Al3Ag6Mg (P21/m) by DFT (r2SCAN) -> volume 17 Å³/atom
BeCd2O3 (Cmc21) by r2SCANh -> volume 12 Å³/atom
V3Zn2O8 (P63mc) by r2SCAN+U -> volume 11 Å³/atom
NiTi16Si31 (C2) by DFT (r2SCAN) -> volume 14 Å³/atom
Al7Ni4La3 (C2/m) by r2SCAN+rVV10 -> volume 18 Å³/atom
CuLa2Te4 (P21) by r2SCAN+rVV10 -> volume 30 Å³/atom
Al2Fe8Si (C2/m) by DFT-PBEsol -> volume 11 Å³/atom
CrSr3N4 (Pbca) by DFT (r2SCAN) -> volume 17 Å³/atom [measured: volume = 17.02 Å³/atom (293 K, diffraction)]
Hg4SeS3 (Pmn21) by r2SCAN+rVV10 -> volume 26 Å³/atom
Ti4CN3 (R-3m) by r2SCAN+rVV10 -> volume 10 Å³/atom
Ni3TlS3 (P63/m) by DFT (r2SCAN) -> volume 19 Å³/atom
In5Si (Cmmm) by DFT (r2SCAN) -> volume 25 Å³/atom